Simulation summary

As measured, Ca2RuO4 (Pbca) at ambient pressure has a volume of 12.69 Å³/atom (diffraction). DFT (PBEsol) predicts that dicalcium ruthenate (Ca2RuO4) in Cmce, orthorhombic (under 16 GPa) (remark: doubtful) has a volume of 11 A^3/atom.
DFT (PBEsol) gives intermetallic Pd2Au3In3 in P-62m, hexagonal a volume of 18 A^3/atom.
HSE06+D3 gives C16H10ZnN4O2 in P-1, triclinic (uniaxial [100] strain of -2.4%) a volume of 10 A^3/atom.
MACE-MPA-0 (machine-learned potential) predicts that intermetallic Mn2Ir in C2/m, monoclinic (under 3 GPa) has a volume of 12 A^3/atom.
r2SCAN meta-GGA predicts that Ge4 N8 Pb1 Si1 in I-4, tetragonal has a volume of 12 A^3/atom.
DFT (PBEsol) gives CaCr7O12 in Im-3 a volume of 10 A^3/atom.
In experiments on Mg2GeO4 (Fd-3m) at ambient pressure, the volume is 10.01 Å³/atom (diffraction). MACE-MPA-0+D3(BJ) (machine-learned potential) gives γ-magnesium orthogermanate (under 10 GPa) a volume of 10 A^3/atom.
SevenNet-0 (machine-learned potential) gives chromium gallium carbide MAX phase in P6_3/mmc, hexagonal a volume of 11 A^3/atom.
HSE12s+SOC gives intermetallic Hf5Hg4Al in P4/mmm, tetragonal a volume of 20 A^3/atom.
DFT-LDA predicts that chalcopyrite CuBSe2 has a volume of 16 A^3/atom.
PET-OMat-S (machine-learned potential) gives lanthanum iridium aluminum silicide (La2Ir3AlSi4) in P-4m2, tetragonal (under 1.5 GPa) a volume of 18 A^3/atom.
DFT (PBEsol) predicts that C4 Ge2 Si3 Sn3 in Cm, monoclinic ((001) biaxial strain, ε = -1.6%) has a volume of 16 A^3/atom.
SevenNet-l3i5 (machine-learned potential) gives Al2 Co1 Hf2 Ir2 Ni1 in P-4m2, tetragonal (uniaxial [100] strain of +2%) a volume of 15 A^3/atom.
EAM (force field) gives intermetallic CuAg5 in Cmmm, orthorhombic ((001) biaxial strain, ε = +3%) a volume of 16 A^3/atom.
DFT (PBEsol) gives RuCoIr6 in P4/mmm a volume of 14 A^3/atom.
PET-OMAD-S+D3(BJ) (machine-learned potential) gives As2 Te1 Zn1 in R3m, rhombohedral a volume of 23 A^3/atom.
In experiments on C7H10O5 (P21) at ambient pressure, the volume is 8.64 Å³/atom (293 K, diffraction). PET-MAD-S 1.6+D3(BJ) (machine-learned potential) predicts that C7H10O5 in P2_1, monoclinic (under 2 GPa) has a volume of 8 A^3/atom.
HSE06 hybrid DFT predicts that Hg3 Mg1 S2 Se2 in Cmm2, orthorhombic has a volume of 27 A^3/atom.
DFT (PBEsol) predicts that intermetallic MoPd3Ni in C2/c, monoclinic has a volume of 14 A^3/atom.
r2SCAN meta-GGA predicts that C3 Hf1 N1 Ta4 in Cm, monoclinic (uniaxial [100] strain of -0.5%) has a volume of 12 A^3/atom.
PET-MAD-S 1.6 (machine-learned potential) gives Be2 Hg1 Se3 Te1 Zn1 in Cm, monoclinic a volume of 23 A^3/atom.
DFT (PBEsol) gives As3 Nb4 Sb3 Ta2 in Cm, monoclinic a volume of 19 A^3/atom.
r2SCAN meta-GGA predicts that intermetallic ZrAgPb in I4/mmm, tetragonal has a volume of 22 A^3/atom.
As measured, unstrained S (R-3) has a volume of 24.10 Å³/atom (diffraction). rev-vdW-DF2 gives rhombohedral sulfur in R-3, rhombohedral ((11-20) biaxial strain, ε = -0.75%) a volume of 22 A^3/atom.
r2SCAN+D3(BJ) predicts that Hf2SnS5Se in P3m1 (+1.5% biaxial strain in the (0001) plane) has a volume of 23 A^3/atom.
r2SCAN meta-GGA predicts that Ca4 F4 S1 Te1 in Cmmm, orthorhombic (uniaxial [010] strain of +2.4%) has a volume of 18 A^3/atom.
PET-OMat-S (machine-learned potential) predicts that intermetallic Cr3Ti4 in I4/mmm, tetragonal has a volume of 15 A^3/atom.
CHGNet 0.3.0 (machine-learned potential) predicts that lanthanum gold oxide (LaAuO2) in Pnnm, orthorhombic ((010) biaxial strain, ε = +1.5%) has a volume of 18 A^3/atom.
DFT (PBEsol) gives lanthanum yttrium oxide (LaY2O4) in Cmcm, orthorhombic ((001) biaxial strain, ε = +1.5%) a volume of 15 A^3/atom.
MACE-MPA-0 (machine-learned potential) predicts that Hg3 S6 Te2 Zn5 in P3m1, trigonal (uniaxial [0001] strain of +0.5%) has a volume of 25 A^3/atom.
DFT (PBEsol) predicts that Zn3Hg3S4Te2 in P3m1 has a volume of 25 A^3/atom.
DFT (PBEsol) gives intermetallic EuPd5 in P6/mmm, hexagonal ((0001) biaxial strain, ε = -0.5%) a volume of 18 A^3/atom.